DFT results

crystal, symmetry, case, functional, remark, result, experimental value
CuPdP2, "P-3m1, No. 164", -, PBEsol+DMFT, -, theoretical band gap 0.00 eV, -
Au3Ge, "Pm-3m, No. 221", -, DFT-HSE06, doubtful: it includes the strain energy of another functional's geometry, formation enthalpy 0.14 eV atom⁻¹, -
Cu3Al, I4/mmm, -, AM05, doubtful: it includes the strain energy of another functional's geometry, formation enthalpy -0.19 eV atom⁻¹, Cu3Al (phase not stated): formation enthalpy -16.8 kcal/mol (298 K)
SnCuBa, "P-6m2, No. 187", -, DFT-PBEsol, -, density of states N(E) averaged over approximately EF ± 0.2 eV 0.842 states/eV per atom; average electron speed at the Fermi level 3.676 10⁵ m/s; G_VRH 15.03 GPa; polycrystalline Young's modulus (Hill) 40.56 GPa; C11 72.28 GPa; C12 52.41 GPa, -
RbCsTe, "P4/nmm, No. 129", -, PBEsol+D3(BJ)-ATM, without LO-TO splitting, ω_max(Γ) 93 1/cm, -
SnAlTi6, "P4/mmm, No. 123", -, PET-OMAD-S (machine-learned potential), -, formation enthalpy -0.29 eV atom⁻¹, -
ZnTl2SnSb4, I-42m, -, MACE-MPA-0 (machine-learned potential), -, G_VRH 12.64 GPa; polycrystalline Young's modulus (Hill) 34.42 GPa; C11 51.40 GPa; C12 35.58 GPa; C13 36.59 GPa; C33 51.96 GPa, -
TiLa2MgO6, "C2/m, No. 12", -, DFT-PBEsol, -, atomic volume 12.0 A^3/atom, TiLa2MgO6 (P21/c): volume 12.10 Å³/atom (diffraction)
MgSiO3, "Ibam, No. 72", under +1.12% shear between [001] and [010], BEEF-vdW, -, theoretical band gap 4.61 eV, "unstrained MgSiO3 (enstatite, Pbca): band gap 8.8 eV (300 K, normal-incidence specular reflectance)"
AlCr2B, "P63/mmc, No. 194", -, DFT-r2SCAN, -, formation enthalpy 0.00 eV atom⁻¹, -
NbV3O10, Pm, -, r²SCAN+D3(BJ), -, mean bond length at the V site for 5-fold coordination 1.829 Å; mean bond length at the Nb site for 5-fold coordination 1.951 Å, -
Zn5Ag3, "Cmmm, No. 65", -, MACE-MPA-0 (machine-learned potential), doubtful: it relaxed to a cell whose proportions differ from the given one's by over 8%, formation enthalpy -0.03 eV atom⁻¹, -
Al3Pt2W2Ti, "P4mm, No. 99", -, r²SCAN+SOC, -, formation enthalpy -0.43 eV atom⁻¹, -
SnO2, "Ibam, No. 72", -, DFT-PBEsol, -, theoretical band gap 1.39 eV, SnO2 (phase not stated): band gap 3.6 eV (macroscopic bulk)
Ti2AlC MAX phase, P63/mmc, -, DFT-PBEsol, -, density of states N(E) averaged over approximately EF ± 0.2 eV 0.341 states/eV per atom, -
Al4Pt2Co, "R-3m, No. 166", -, DFT-HSE06, -, incompressibility 174 GPa, -
IrCoLuGe2, "I-4m2, No. 119", "+1.5% equibiaxial strain in (001), other strain components zero", PET-OMat-S (machine-learned potential), without LO-TO splitting, ω_max(Γ) 280 1/cm, -
TiSiC2, P63mc, -3% biaxial strain in the (10-10) plane, DFT-PBEsol, -, atomic volume 11.1 A^3/atom, -
VHfSi2O7, "C2, No. 5", -, CHGNet 0.3.0 (machine-learned potential), -, atomic volume 12.0 A^3/atom, -
Rb2ZnCl4, I4/mmm, on the lattice of Rb2CdCl4, DFT-PBEsol, without LO-TO splitting, ω_max(Γ) 251 1/cm, -
HgCdMgS3, "P-4m2, No. 115", -, DFT-r2SCAN, without LO-TO splitting, ω_max(Γ) 377 1/cm, -
TaAuAl, P4/nmm, -, WC, -, theoretical band gap 0.00 eV, -
Al2CuS3Br, "Cm, No. 8", -, DFT-PBEsol, -, incompressibility 47 GPa, -
AlPt6Zr, "P4/mmm, No. 123", -, DFT-r2SCAN, -, density of states N(E) averaged over approximately EF ± 0.2 eV 0.479 states/eV per atom, -
ScAs3Se4Te2, "Cm, No. 8", -, rVV10, -, formation enthalpy -0.41 eV atom⁻¹, -
K2NiF4-type Ca2SiO4, -, "+2% equibiaxial strain in (100), other strain components zero", PBE0, without LO-TO splitting, ω_max(Γ) 729 1/cm, -
RbScO2, P63/mmc, at 6 GPa, DFT-HSE06, -, lowest optical-branch frequency at the BZ center (negative for an imaginary mode) 76.25 1/cm, -
Sn2Fe, "Fmmm, No. 69", -, DFT (LDA), -, net magnetic moment μ 0.00 Bohr magnetons per atom, -
AlCoMn2, "F-43m, No. 216", -, MACE-MPA-0 (machine-learned potential), without LO-TO splitting, ω_max(Γ) 277 1/cm, -
GaIn5Rh4Ru2, "I4mm, No. 107", -, DFT-HSE06, -, density of states N(E) averaged over approximately EF ± 0.4 eV 0.223 states/eV per atom, -
SnCd2GeP4, "I-4, No. 82", biaxially strained by +2.4% in the (100) plane, DFT (LDA), -, theoretical band gap 0.40 eV, -
TaTl3S4, "I-43m, No. 217", -, DFT-r2SCAN, -, lowest optical-branch frequency at the BZ center (negative for an imaginary mode) 25.43 1/cm; mean electronic dielectric constant ε∞ 6.111; polarization-averaged long-wavelength refractive index 2.472; signed birefringence (nε − nω) 0.000, -